* Ca2NdN2Cl [P-3m1], (0001) surface: band alignment in G0W0 (on r2SCAN's bands) (remark: about 1.7 eV less on a face of like energy; 4f levels left out) ionisation energy by G0W0 5.81 eV, electron affinity by G0W0 at the most stable face 3.33 eV
* rhombohedral Hf2Ta5Ge2C6 [R-3m, no. 166]: r2SCAN+rVV10 energy of formation -0.72 eV per atom
* orthorhombic Ba2CuAgAs2 [Pmma, no. 51]: r2SCAN+rVV10 energy of formation -0.92 eV per atom
* monoclinic AgBi9Nb4W4O36 [Pm, no. 6]: r²SCAN net moment 0.00 μB per atom
* cubic SrMg3ZnTe5 [P2_13, no. 198]: r2SCAN+rVV10 energy of formation -1.06 eV per atom
* Tl2Ag7Zn16Al7Te32 [P-42m]: HSE calculated band gap with spin-orbit coupling 0.87 eV, density 5.49 g/cm³, energy above competing phases 27 meV/atom
* rhombohedral TlIO3 [R3m, no. 160]: r²SCAN energy of formation -0.56 eV per atom [experimental value: formation enthalpy = -267.4 kJ/mol (298.15 K, evaluated thermochemical data)]
* monoclinic Mg4Ti15ReN20 [P2/m, no. 10]: r²SCAN density 5.58 g/cm³, energy above competing phases 44 meV/atom, cohesive energy 6.18 eV/atom, states at Fermi level 0.28 per eV per atom
* cherepanovite (RhAs): HSE net moment 0.00 μB per atom
* rhombohedral NaBa2SrCdAsS3 [R3m, no. 160]: an optimally tuned hybrid with spin-orbit coupling calculated band gap 2.10 eV
* Sr5EuYAl(BO3)6 [P1]: r²SCAN volume 12.1 Å³ per atom
* tetragonal Na17CaMg18RhBi17 [P4mm, no. 99], (001) facet: r²SCAN adsorption energy of whole CH4 in r2SCAN -0.11 eV